Computed values

When ScBiSe3 (space group P21/m) is calculated with PBEsol (remark: without LO-TO splitting), the highest phonon wavenumber at q = 0 (without LO–TO splitting) is 270 cm⁻¹.
We ran HSE06 on Hf4PdAg (space group Cmmm) (remark: without LO-TO splitting) and found that its highest phonon wavenumber at q = 0 (without LO–TO splitting) is 171 cm⁻¹.
We ran PET-OMAD-S (machine-learned potential) on SrBiAsO6 (space group P312) (-2.4% (0001) biaxial strain) (remark: without LO-TO splitting) and found that its highest phonon wavenumber at q = 0 (without LO–TO splitting) is 649 cm⁻¹.
We ran PBEsol on tetragonal BaO2 (remark: without LO-TO splitting) and found that its highest phonon wavenumber at q = 0 (without LO–TO splitting) is 919 cm⁻¹. In the lab, it shows a highest zone-centre phonon of 843 cm⁻¹ (powder, Raman).
When MoRu3Si2 (space group P4/mmm) is calculated with r2SCAN (remark: without LO-TO splitting), the highest phonon wavenumber at q = 0 (without LO–TO splitting) is 436 cm⁻¹.
When zinc-blende GaAs (+6.75% shear, axes [001] and [110]) is calculated with optPBE-vdW (remark: without LO-TO splitting), the highest phonon wavenumber at q = 0 (without LO–TO splitting) is 259 cm⁻¹. In the lab, unstrained GaAs (F-43m) shows a highest zone-centre phonon of 268.2 cm⁻¹ (far-infrared ellipsometry).
When Hg2CdZnO4 (space group I-42m) is calculated with r2SCAN (remark: without LO-TO splitting), the highest phonon wavenumber at q = 0 (without LO–TO splitting) is 498 cm⁻¹.
When Ag3PS4 (space group Pmn21) (+1.5% (001) biaxial strain) is calculated with CHGNet 0.3.0 (machine-learned potential) (remark: without LO-TO splitting), the highest phonon wavenumber at q = 0 (without LO–TO splitting) is 386 cm⁻¹.
When BaOsAsO6 (space group P312) is calculated with GAM (remark: not the ground state; without LO-TO splitting), the highest phonon wavenumber at q = 0 (without LO–TO splitting) is 682 cm⁻¹.
We ran r2SCAN on Ga2NAs (space group P-4m2) (+4.5% shear, axes [110] and [001]) (remark: without LO-TO splitting) and found that its highest phonon wavenumber at q = 0 (without LO–TO splitting) is 526 cm⁻¹.
We ran HISS on ZrCoNiSi2 (space group I-4m2) (remark: without LO-TO splitting) and found that its highest phonon wavenumber at q = 0 (without LO–TO splitting) is 494 cm⁻¹.
We ran LDA on Ta2RuNi (space group P4/mmm) (remark: without LO-TO splitting) and found that its highest phonon wavenumber at q = 0 (without LO–TO splitting) is 229 cm⁻¹.
We ran PET-MAD-S 1.6 (machine-learned potential) on TaIrCu2 (space group I4/mmm) (remark: without LO-TO splitting) and found that its highest phonon wavenumber at q = 0 (without LO–TO splitting) is 224 cm⁻¹.
When Pt2Si (space group I4/mmm) (+1.2% biaxial strain in the (100) plane) is calculated with HSE06 (remark: without LO-TO splitting), the highest phonon wavenumber at q = 0 (without LO–TO splitting) is 326 cm⁻¹.
When CaYLiS3 (space group C2/m) is calculated with r2SCAN (remark: without LO-TO splitting), the highest phonon wavenumber at q = 0 (without LO–TO splitting) is 413 cm⁻¹.
We ran PBEsol on cubic MnZrF6 (remark: without LO-TO splitting) and found that its highest phonon wavenumber at q = 0 (without LO–TO splitting) is 628 cm⁻¹.
When FeGa2Si (space group P63/mmc) is calculated with HSE06 (remark: without LO-TO splitting), the highest phonon wavenumber at q = 0 (without LO–TO splitting) is 378 cm⁻¹.
We ran LDA on Pb5Se3Te2 (space group Immm) (at 2 GPa) (remark: without LO-TO splitting) and found that its highest phonon wavenumber at q = 0 (without LO–TO splitting) is 147 cm⁻¹.
We ran PBEsol on NaRa2O6Br (space group Fm-3m) (remark: without LO-TO splitting) and found that its highest phonon wavenumber at q = 0 (without LO–TO splitting) is 626 cm⁻¹.
We ran GFN1-xTB (tight binding) on In5P4As (space group Imm2) (remark: without LO-TO splitting) and found that its highest phonon wavenumber at q = 0 (without LO–TO splitting) is 346 cm⁻¹.
We ran PET-OMAD-S (machine-learned potential) on CaPN (space group P21/m) (in the CaAsN lattice) (remark: without LO-TO splitting) and found that its highest phonon wavenumber at q = 0 (without LO–TO splitting) is 891 cm⁻¹.
We ran r2SCAN on LaSc2In3 (space group P4/mmm) (remark: without LO-TO splitting) and found that its highest phonon wavenumber at q = 0 (without LO–TO splitting) is 197 cm⁻¹.
We ran HSE06 on ScAlRh2 (space group Fm-3m) (in the ScZrRh2 lattice) (remark: without LO-TO splitting) and found that its highest phonon wavenumber at q = 0 (without LO–TO splitting) is 231 cm⁻¹.
We ran SevenNet-l3i5 (machine-learned potential) on NbTiMo4 (space group Cmm2) (remark: without LO-TO splitting) and found that its highest phonon wavenumber at q = 0 (without LO–TO splitting) is 235 cm⁻¹.
When Cu2CdGeSeTe3 (space group Cm) (+1.5% biaxial strain in the (001) plane, other dimensions held) is calculated with PBEsol (remark: without LO-TO splitting), the highest phonon wavenumber at q = 0 (without LO–TO splitting) is 222 cm⁻¹.
We ran PBEsol on AgAlS2 (space group P-4m2) (at p = 1.5 GPa) (remark: without LO-TO splitting) and found that its highest phonon wavenumber at q = 0 (without LO–TO splitting) is 466 cm⁻¹.
We ran HSE06 on Ti2AlSiGe (space group Imm2) (in the Hf2AlSiGe lattice) (remark: without LO-TO splitting) and found that its highest phonon wavenumber at q = 0 (without LO–TO splitting) is 403 cm⁻¹.
When CuAsSe (space group P-3m1) is calculated with r2SCAN (remark: without LO-TO splitting), the highest phonon wavenumber at q = 0 (without LO–TO splitting) is 261 cm⁻¹.
We ran HSEsol on MgPt5P (space group P4/mmm) (remark: without LO-TO splitting) and found that its highest phonon wavenumber at q = 0 (without LO–TO splitting) is 355 cm⁻¹.
When SrCuYSe3 (space group P21/m) is calculated with PET-OMAD-S+D3(BJ) (machine-learned potential) (remark: without LO-TO splitting), the highest phonon wavenumber at q = 0 (without LO–TO splitting) is 221 cm⁻¹.
When In2AlGaS6 (space group P1) is calculated with r2SCAN (remark: without LO-TO splitting), the highest phonon wavenumber at q = 0 (without LO–TO splitting) is 490 cm⁻¹.
We ran optB88-vdW on Te (space group P3121) (+3% shear, axes [0001] and [1-100]) (remark: without LO-TO splitting) and found that its highest phonon wavenumber at q = 0 (without LO–TO splitting) is 128 cm⁻¹. Experiment gives unstrained Te (trigonal, P3121) a highest zone-centre phonon of 140 cm⁻¹ (300 K, Raman scattering).